orthorhombic ordered In0.5Ga0.5Sb in Pmn2_1, (1 0 0) face, 8.8 Å thin film | LDA | EA 4.06 eV
tetragonal PdNiGe in P4/nmm | PBEsol | mean density of states in a window of roughly ±0.4 eV centred on E_F 0.208 states/eV per atom
rhombohedral Li2Zn in R3m | PET-OMat-S (machine-learned potential) | enthalpy of formation -0.08 eV atom⁻¹
Pb3CdS4 in R-3m, (11-20) surface, 6.2 Å film | PBE | mean nearest-neighbour distance 2.639 angstrom | distance between the top and bottom atomic planes of the slab 4.204 angstrom | smallest interatomic separation 2.400 angstrom
BiVS2Se2 in Pm, sheet, 2 layers | PBE+D3(BJ) | vacuum work function 5.51 eV
CuAu-type NaBi, cadmium substituting for bismuth, 1 in every 16 substituted | LAK | mean density of states in a window of roughly ±0.4 eV centred on E_F 0.352 states/eV per atom
B2 LaMg in Pm-3m | r2SCAN | mean atomic volume 31.5 A^3/atom; vs expt.: volume 31.29 Å³/atom (diffraction)
rhombohedral GeSb2SeTe3 in R3m | r2SCAN+SOC (remark: doubtful: it includes the strain energy of another functional's geometry) | enthalpy of formation -0.09 eV atom⁻¹
hexagonal ordered Ta0.5Nb0.5STe in P-6m2, neutral niobium vacancy, 24-site supercell | LDA (remark: doubtful) | mean density of states in a window of roughly ±0.4 eV centred on E_F 0.600 states/eV per atom
M-type YTaO4 | PBE | enthalpy of formation -3.28 eV atom⁻¹; vs expt.: formation enthalpy -2067 kJ/mol (powder, 298 K, oxide melt solution calorimetry)
rhombohedral ScGaO3 in R32 | PBEsol | enthalpy of formation -2.72 eV atom⁻¹
sulvanite Cu3NbSe4 | PBEsol | direction-averaged hole mass m_h (harmonic mean) 0.581 m_e
zircon-type CaCrO4, (1 1 0) face, 10.4 Å thin film | r2SCAN+rVV10 (remark: doubtful) | surface formation energy 0.68 J/m2
cubic SnOS in P2_13, (0 0 1) face, 11.5 Å thin film | PBEsol | surface formation energy 0.73 J/m2
monoclinic ordered YCI0.5Br0.5 in Cm | LDA | mean atomic volume 21.5 A^3/atom
orthorhombic GaBO2S in Ima2 | HSE06@PBE | calculated minimum direct band gap 3.377 eV
monoclinic SiO2 in Cc, (0 1 0) face, 8.8 Å thin film | Vashishta (force field) | surface formation energy 0.21 J/m2; vs expt.: SiO2 (amorphous): mean surface energy 0.27 J/m² (surface enthalpy)
cubic ThB6 in Pm-3m | PBEsol (remark: doubtful: the k-mesh, or the interpolation on it, may be too coarse) | mean density of states in a window of roughly ±0.4 eV centred on E_F 0.247 states/eV per atom
monoclinic ordered Ba0.5Sr0.5Sb2O6 in P2/m, neutral oxygen vacancy (site 3 of 4), 36-atom host supercell, chemical potentials taken from the elemental phases | MACE-MPA-0 (machine-learned potential) | E_form 4.08 eV
monoclinic In6As5Sb in Cm, (0 1 0) face, 19.6 Å thin film | RPBE+D3 | calculated minimum direct band gap 0.383 eV
ordered PbSe0.25S0.75, freestanding sheet | LDA (remark: doubtful) | VBM depth below vacuum 6.90 eV
Al5As4Sb in R3m, (11-20) surface, 4.1 Å film | PBEsol | VBM depth below vacuum 5.54 eV
fcc Co, (0 0 1) face, 6.9 Å thin film | PBEsol | surface formation energy 2.99 J/m2; vs expt.: Co (Fm-3m): mean surface energy 2.282 J/m² (high temperature, near melting point)
hexagonal Li3Sb in P6_3/mmc, (0001) face, 16.7 Å thin film | r2SCAN | calculated minimum direct band gap 2.021 eV; vs expt.: Li3Sb (Fm-3m): smallest direct gap 3.1 eV (film, optical)
orthorhombic WVC2 in Pmm2 | PBEsol (remark: doubtful) | mean density of states in a window of roughly ±0.4 eV centred on E_F 0.619 states/eV per atom
trigonal ordered W0.5Mo0.5N in P3m1, (11-20) face, 7.3 Å thin film | r2SCAN | mean density of states in a window of roughly ±0.2 eV centred on E_F 0.429 states/eV per atom
tetragonal Si2C3 in I-4m2, neutral carbon vacancy (site 4 of 4), 50-atom simulation cell, C-rich chemical potentials | r2SCAN | E_form 4.05 eV
CoNiGe2 in Pmc21, (010) surface, 11.9 Å film | PBE | vacuum work function 4.40 eV
rhombohedral ordered CoGe0.25Si0.75 in R3 | PBE | length of lattice vector a 6.323 angstrom | c 7.803 angstrom
orthorhombic ScTaB2 in Pmn2_1, (1 0 0) face, 9.4 Å thin film | PBEsol | surface formation energy 2.92 J/m2
monoclinic NbWSi4 in C2/m, (1 0 0) face, 4.0 Å thin film | PBE | surface formation energy 2.07 J/m2
monoclinic TiPdSi2 in P2_1/m | PBE | smallest interatomic separation 2.336 angstrom